{"formula": "MnNaPO5", "sg": "P-1, triclinic", "case": "+4.5% shear, axes [001] and [010]", "xc": "DFT (PBEsol)", "theoretical E_gap [eV]": 0.65}
{"formula": "Ag2GeS3", "sg": "Imm2, orthorhombic", "experiment": "Ag2GeS3 (Cmc21): optical gap 2.04 eV (extrapolated as for an indirect gap, at an unstated temperature, by diffuse reflectance, on a polycrystalline sample)", "xc": "rVV10", "theoretical E_gap [eV]": 0.00}